W$_2$Mo$_2$SSe$_7$ in P3m1; r2SCAN+rVV10; length of lattice vector a 3.290 Å; lattice constant c 26.09 Å; ρ$_{calc}$ 7.769 g/cm³; avg. NN distance r$_{NN}$ 2.513 Å; minimum first-shell distance around S 2.425 Å; longest S bond length in the first coordination shell 2.425 Å
Sc$_4$SbS$_2$ in Cmcm, (001) biaxial strain, ε = -3%; r2SCAN; length of lattice vector a 3.697 Å; unit cell dimension b 11.77 Å; lattice constant c 12.73 Å; ρ$_{calc}$ 4.388 g/cm³; avg. NN distance r$_{NN}$ 2.558 Å; minimum first-shell distance around Sb 2.856 Å
Hf$_3$SiO in Cmcm; r2SCAN; length of lattice vector a 3.430 Å; unit cell dimension b 10.96 Å; lattice constant c 8.351 Å; ρ$_{calc}$ 12.26 g/cm³; avg. NN distance r$_{NN}$ 2.345 Å; minimum first-shell distance around Hf 2.181 Å
MnZnS2 in P3m1, no spin; r2SCAN; length of lattice vector a 3.658 Å; lattice constant c 6.036 Å; ρ$_{calc}$ 4.379 g/cm³; avg. NN distance r$_{NN}$ 2.224 Å
Fe$_5$B$_2$Si in I4/mcm; PBEsol; length of lattice vector a 5.465 Å; lattice constant c 10.17 Å; ρ$_{calc}$ 7.194 g/cm³; avg. NN distance r$_{NN}$ 2.092 Å; minimum first-shell distance around Fe 2.118 Å; longest Fe bond length in the first coordination shell 2.173 Å [experiment: a = 5.541, c = 10.339 Å (tetragonal Cr5B3 type, 20 K, powder XRD)]
AlB2-type ZrB$_2$ in P6/mmm, -2% [1$\bar{1}$00] uniaxial strain; r2SCAN; length of lattice vector a 3.120 Å; lattice constant c 3.571 Å; ρ$_{calc}$ 6.159 g/cm³; avg. NN distance r$_{NN}$ 2.037 Å; minimum first-shell distance around B 1.789 Å; longest B bond length in the first coordination shell 1.822 Å [experiment: unstrained ZrB2 (AlB2 type, P6/mmm): a = 3.17 Å; unstrained ZrB2 (P6/mmm): density = 6.1 g/cm³ (theoretical density)]
TiCo$_6$Si$_5$ (titanium cobalt silicide) in Cmmm, at 1.5 GPa; PBEsol; length of lattice vector a 3.995 Å; unit cell dimension b 12.08 Å; lattice constant c 5.296 Å; ρ$_{calc}$ 7.041 g/cm³; avg. NN distance r$_{NN}$ 2.357 Å; minimum first-shell distance around Ti 2.431 Å
MgSnSTe in P4/mmm, at 2 GPa; r2SCAN; length of lattice vector a 4.205 Å; lattice constant c 5.653 Å; ρ$_{calc}$ 5.028 g/cm³; avg. NN distance r$_{NN}$ 2.827 Å; mean distance d$_{avg}$ of the 6 nearest atoms from the Mg site 2.924 Å
eriochalcite (H$_4$CuO$_2$Cl$_2$), at 5 GPa; r2SCAN+D3(BJ); length of lattice vector a 7.713 Å; unit cell dimension b 3.494 Å; lattice constant c 6.868 Å; ρ$_{calc}$ 3.058 g/cm³; avg. NN distance r$_{NN}$ 1.313 Å; minimum first-shell distance around Cl 2.016 Å [experiment: H4CuO2Cl2 (orthorhombic, Pmna) at ambient pressure: density = 2.51 g/cm³ (298 K); H4CuO2Cl2 (Pmna): a = 8.104, b = 3.757, c = 7.433 Å (diffraction, on the paper's own axes)]
TaMoAuAl$_5$ intermetallic in Pmm2, (100) biaxial strain, ε = -0.5%; r2SCAN; length of lattice vector a 3.741 Å; unit cell dimension b 3.791 Å; lattice constant c 8.711 Å; ρ$_{calc}$ 8.183 g/cm³; avg. NN distance r$_{NN}$ 2.667 Å; minimum first-shell distance around Al 2.663 Å
Ge4Zn2O4Br3Cl in P1, at 8 GPa; r2SCAN+rVV10; length of lattice vector a 5.862 Å; unit cell dimension b 6.132 Å; lattice constant c 6.868 Å; ρ$_{calc}$ 5.706 g/cm³; avg. NN distance r$_{NN}$ 2.126 Å; minimum first-shell distance around Cl 2.418 Å
Ir$_2$Co$_7$Ni intermetallic in P3m1, at 5 GPa; PBEsol; length of lattice vector a 2.550 Å; lattice constant c 19.86 Å; ρ$_{calc}$ 12.70 g/cm³; avg. NN distance r$_{NN}$ 2.431 Å; minimum first-shell distance around Ir 2.550 Å; longest Ir bond length in the first coordination shell 2.573 Å
TaS$_2$ (tantalum sulfide) in R$\bar{3}$m; rVV10; length of lattice vector a 3.404 Å; lattice constant c 36.08 Å; ρ$_{calc}$ 6.743 g/cm³; avg. NN distance r$_{NN}$ 2.498 Å [experiment: a = 3.335, c = 35.85 Å (6R); TaS2 (hexagonal): density = 6.86 g/cm³ (298 K)]
double perovskite Ba$_2$YbTaO$_6$; r2SCAN; length of lattice vector a 8.383 Å; ρ$_{calc}$ 8.171 g/cm³; avg. NN distance r$_{NN}$ 2.211 Å [experiment: a = 8.39 Å (diffraction)]
Fe$_5$Co$_6$Ga intermetallic in Immm; PBEsol; length of lattice vector a 3.971 Å; unit cell dimension b 5.614 Å; lattice constant c 11.92 Å; ρ$_{calc}$ 8.779 g/cm³; avg. NN distance r$_{NN}$ 2.413 Å
cubic Na$_3$SbSe$_4$, at 4.5 GPa; PBEsol; length of lattice vector a 7.062 Å; ρ$_{calc}$ 4.777 g/cm³; avg. NN distance r$_{NN}$ 2.652 Å; minimum first-shell distance around Na 2.918 Å; longest Na bond length in the first coordination shell 2.918 Å; ΔV/V -13.02 % [experiment: Na3SbSe4 (I-43m) at ambient pressure: a = 7.48 Å (powder XRD)]